{"formula": "TaNbN₂", "sg": "P6̄m2", "case": "at 3 GPa", "xc": "r2SCAN+rVV10", "cell volume per atom [Å³/atom]": 10.6}
{"formula": "ilmenite-type MnGeO3", "sg": "R-3", "case": "at 15 GPa", "observed": "MnGeO3 (Pbca) at ambient pressure: volume 12.07 Å³/atom (diffraction)", "xc": "GGA-PBEsol", "cell volume per atom [Å³/atom]": 9.7}
{"formula": "Y2Ge2O7", "sg": "C2/m", "observed": "Y2Ge2O7 (P43212): volume 13.01 Å³/atom (295 K, diffraction)", "xc": "PET-OMAD-S (machine-learned potential)", "cell volume per atom [Å³/atom]": 14.0}
{"formula": "Zn₂SSe", "sg": "P3m1", "case": "at 2 GPa", "xc": "HSE", "computed VBM–CBM gap [eV]": 2.85}
{"formula": "Al2Cu", "sg": "C2/m", "xc": "r²SCAN", "density of states within about 0.2 eV of the Fermi energy [states/eV per atom]": 0.263}
{"formula": "SnSiO4", "sg": "I-4", "xc": "MACE-MPA-0+D3(BJ) (machine-learned potential)", "formation enthalpy [eV per atom]": -2.23}
{"formula": "CdSnN₂", "sg": "P3m1", "xc": "GGA-PBE", "density of states within about 0.2 eV of the Fermi energy [states/eV per atom]": 0.185, "average Fermi velocity [10⁵ m/s]": 1.801}
{"formula": "ZrCuSi₂", "sg": "P4/nmm", "xc": "GGA-PBEsol", "density of states within about 0.2 eV of the Fermi energy [states/eV per atom]": 0.397}
{"formula": "Cu3TeS3Cl", "sg": "R3m", "case": "-2.4% biaxial strain in the (10-10) plane", "observed": "unstrained Cu3TeS3Cl (R3m): volume 20.34 Å³/atom (293 K, diffraction)", "xc": "GGA-PBE", "cell volume per atom [Å³/atom]": 20.1}
{"formula": "Fe6PtCo", "sg": "P4/mmm", "xc": "PET-OMat-S (machine-learned potential)", "lowest ω_opt(Γ) (< 0 if imaginary) [1/cm]": 119.1}
{"formula": "CaF2-type NiSi₂", "xc": "r2SCAN+rVV10", "density of states within about 0.2 eV of the Fermi energy [states/eV per atom]": 0.271, "average Fermi velocity [10⁵ m/s]": 6.708}
{"formula": "Sn2Si", "sg": "Imma", "case": "-0.5% uniaxial strain along [010]", "xc": "r²SCAN", "cell parameter a [angstrom]": 4.335, "length of lattice vector b [angstrom]": 4.358, "c [angstrom]": 18.76, "crystal density [g/cc]": 4.974, "average distance from each atom to its closest neighbor [angstrom]": 2.631, "minimum first-shell distance around Sn [angstrom]": 2.628}
{"formula": "NbWS₃Se", "sg": "P3m1", "case": "-2.4% biaxial strain in the (0001) plane", "xc": "GFN1-xTB (tight binding)", "remark": "doubtful: the average over energy may be far from the value at the Fermi level itself, and can even change the other way", "density of states within about 0.2 eV of the Fermi energy [states/eV per atom]": 0.748}
{"formula": "HfTe2", "sg": "P-3m1", "case": "+1.2% uniaxial strain along [0001]", "xc": "PBE+D3(BJ)", "remark": "without LO-TO splitting", "maximum zone-center phonon frequency (no LO-TO splitting) [1/cm]": 184}
{"formula": "Cd₇S₅Se₂", "sg": "I4̄m2", "xc": "PBE+D3", "computed VBM–CBM gap [eV]": 1.02}
{"formula": "AgNO₂", "sg": "Imm2", "xc": "r2SCAN+D4", "electron band mass [mₑ]": 1.70}
{"formula": "Li₄Fe₃NiO₈", "sg": "R3̄m", "case": "-1.2% biaxial strain in the (0001) plane", "xc": "GGA-PBEsol", "computed VBM–CBM gap [eV]": 0.00}
{"formula": "InBaH₃", "sg": "Pm3̄m", "xc": "DFT-LDA", "density of states within about 0.2 eV of the Fermi energy [states/eV per atom]": 0.396}
{"formula": "Cr₂W₃N₅", "sg": "P6̄m2", "xc": "rSCAN", "remark": "doubtful", "cell volume per atom [Å³/atom]": 9.6}
{"formula": "TiHfCN", "sg": "Cm", "case": "-1.5% uniaxial strain along [010]", "xc": "PET-OMAD-S (machine-learned potential)", "cell volume per atom [Å³/atom]": 10.7}
{"formula": "Nb₂Te₃Se", "sg": "P3m1", "xc": "r²SCAN", "density of states within about 0.2 eV of the Fermi energy [states/eV per atom]": 0.820}
{"formula": "SbSe₃", "sg": "P4/mmm", "case": "+3.6% shear strain between [001] and [100]", "xc": "r²SCAN", "density of states within about 0.2 eV of the Fermi energy [states/eV per atom]": 0.559, "ΔE vs. the undeformed cell [meV per atom]": 1.207, "σ_shear [GPa]": 0.399}
{"formula": "SiGe", "sg": "R3m", "xc": "GGA-PBE", "hole conductivity effective mass (directional harmonic mean) [mₑ]": 0.156}
{"formula": "ScGaAl2O6", "sg": "R3", "xc": "GGA-PBE", "remark": "doubtful", "hole conductivity effective mass (directional harmonic mean) [mₑ]": 1.099}
{"formula": "Li₂GeTeO₆", "sg": "R3", "case": "+2% biaxial strain in the (0001) plane, other dimensions held", "xc": "PBE+D3(BJ)", "electron band mass [mₑ]": 0.55}
{"formula": "hcp Ag", "observed": "volume 17.81 Å³/atom (diffraction)", "xc": "GGA-PBEsol", "cell volume per atom [Å³/atom]": 16.7}
{"formula": "In₂AlP₂As", "sg": "P3m1", "xc": "GGA-PBEsol", "electron band mass [mₑ]": 0.07}
{"formula": "Ge₃Si", "sg": "R3m", "case": "+2.4% biaxial strain in the (11-20) plane", "xc": "GFN1-xTB (tight binding)", "cell volume per atom [Å³/atom]": 24.5}
{"formula": "Sr₂HfZrO₆", "sg": "P2₁/c", "case": "+2.4% biaxial strain in the (001) plane", "xc": "r²SCAN", "cell parameter a [angstrom]": 8.384, "length of lattice vector b [angstrom]": 5.919, "c [angstrom]": 5.707, "crystal density [g/cc]": 6.343, "average distance from each atom to its closest neighbor [angstrom]": 2.190, "minimum first-shell distance around Zr [angstrom]": 2.097}
{"formula": "Mg₂NiCd₂Zn", "sg": "F222", "case": "+2% uniaxial strain along [100], other dimensions held", "xc": "PET-OMat-S (machine-learned potential)", "ΔE vs. the undeformed cell [meV per atom]": 2.011, "σ (uniaxial, tension positive) [GPa]": 1.703}
{"formula": "HgSiNP", "sg": "P6̄m2", "xc": "DFT-LDA", "remark": "doubtful", "average Fermi velocity [10⁵ m/s]": 3.350}
{"formula": "WV₃O₈", "sg": "Cmmm", "xc": "SevenNet-l3i5 (machine-learned potential)", "lowest ω_opt(Γ) (< 0 if imaginary) [1/cm]": -578.3}